With PBE0, we obtain for AlCu<sub>2</sub>GaS<sub>4</sub> (space group I-4) (-1% biaxial strain in the (001) plane) a calculated minimum direct band gap of 3.143 eV.
With PBE0, we obtain for β-GaN a calculated minimum direct band gap of 3.632 eV. When it is measured, the band gap is 3.3 eV (zincblende, extrapolated to 0 K).
Calculations on HfO<sub>4</sub>Zr (space group I4<sub>1</sub>/a) (+1.5% biaxial strain in the (001) plane) with HSE06@PBE yield a calculated minimum direct band gap of 6.083 eV.
With DFT (r2SCAN), we obtain for Cd3HgZnSe5 (space group Cm) a calculated minimum direct band gap of 0.685 eV.
With DFT (r2SCAN), we obtain for Br<sub>2</sub>MoO<sub>2</sub> (space group Cc) (+4.5% shear strain between [001] and [010]) a calculated minimum direct band gap of 1.309 eV.
Calculations on monoclinic Ba<sub>2</sub>BiO<sub>6</sub>Ta (-1% biaxial strain in the (100) plane) with DFT (PBEsol) yield a calculated minimum direct band gap of 2.364 eV. Measurements on Ba2BiO6Ta (R-3) find a band gap of 3.2 eV (film, 40 nm, optical absorption).
With DFT (PBE), we obtain for a nanosheet of GeSbScTe<sub>4</sub> a calculated minimum direct band gap of 0.356 eV.
Calculations on rhombohedral AgBiSe<sub>2</sub> with vdW-DF-cx (remark: doubtful: the gap is so narrow that the bands may be crossed or inverted) yield a calculated minimum direct band gap of 0.789 eV.
With HSE06@PBE, we obtain for GeO<sub>4</sub>Sn (space group I4<sub>1</sub>md) a calculated minimum direct band gap of 2.497 eV.
Calculations on BaSrZr2O6 (space group Fm-3m) (+0.8% biaxial strain in the (111) plane) with DFT (PBE) yield a calculated minimum direct band gap of 3.125 eV.
Calculations on BGa<sub>2</sub>InN<sub>4</sub> (space group P3m1) (at 4 GPa) with rev-vdW-DF2 yield a calculated minimum direct band gap of 1.012 eV.
With mBJ, we obtain for S<sub>6</sub>SeZn<sub>7</sub> (space group Imm2) (-1% biaxial strain in the (001) plane) a calculated minimum direct band gap of 3.348 eV.
Calculations on HgMgSe<sub>2</sub> (space group R3m) (-0.8% biaxial strain in the (0001) plane) with HSE06@PBE yield a calculated minimum direct band gap of 0.983 eV.
Calculations on GeO<sub>8</sub>Si<sub>3</sub> (space group Cmmm) with HSE06@PBE yield a calculated minimum direct band gap of 5.551 eV.
With DFT (PBEsol), we obtain for wurtzite ZnS (space group P63mc) (+1.6% uniaxial strain along [11-20]) a calculated minimum direct band gap of 2.099 eV. When unstrained ZnS (2H, P63mc) is measured, the band gap is 3.91 eV (2 K, gap at Gamma).
With DFT-LDA, we obtain for Pb<sub>3</sub>S<sub>2</sub>Se (space group P-3m1) (+1.6% biaxial strain in the (0001) plane, other dimensions held) (remark: doubtful: the gap is so narrow that the bands may be crossed or inverted) a calculated minimum direct band gap of 0.150 eV.
Calculations on MgS (space group P6<sub>3</sub>mc) (-2.4% biaxial strain in the (0001) plane) with HSE06@PBE yield a calculated minimum direct band gap of 4.704 eV.
Calculations on GaAl2P2As (space group P3m1) with hybrid DFT (HSE06) yield a calculated minimum direct band gap of 2.522 eV.
Calculations on α-O<sub>8</sub>V<sub>2</sub>Zn<sub>3</sub> (+2.4% biaxial strain in the (100) plane) with PBE0 yield a calculated minimum direct band gap of 5.068 eV. As measured, unstrained O8V2Zn3 (Cmce) has a band gap of 2.96 eV (powder, UV-vis absorption edge with integrating sphere).
With DFT (PBEsol), we obtain for Al4PAs2Sb (space group Pm) (-0.75% biaxial strain in the (010) plane) a calculated minimum direct band gap of 0.845 eV.
With HSE06@PBE, we obtain for zinc-blende AsGa (-3% uniaxial strain along [111]) a calculated minimum direct band gap of 0.659 eV. Experiment gives unstrained AsGa (cubic, F-43m) a band gap of 1.42 eV (direct).
With PBE0@PBE, we obtain for HfO<sub>4</sub>Te (space group Cmmm) a calculated minimum direct band gap of 3.470 eV.
Calculations on clausthalite (PbSe) with hybrid DFT (HSE06) yield a calculated minimum direct band gap of 0.733 eV. Experiment gives it a smallest direct gap of 0.29 eV (rocksalt, 300 K).
Calculations on AlBP<sub>2</sub> (space group P3m1) (on the lattice of GaBP2) with hybrid DFT (HSE06) yield a calculated minimum direct band gap of 2.083 eV.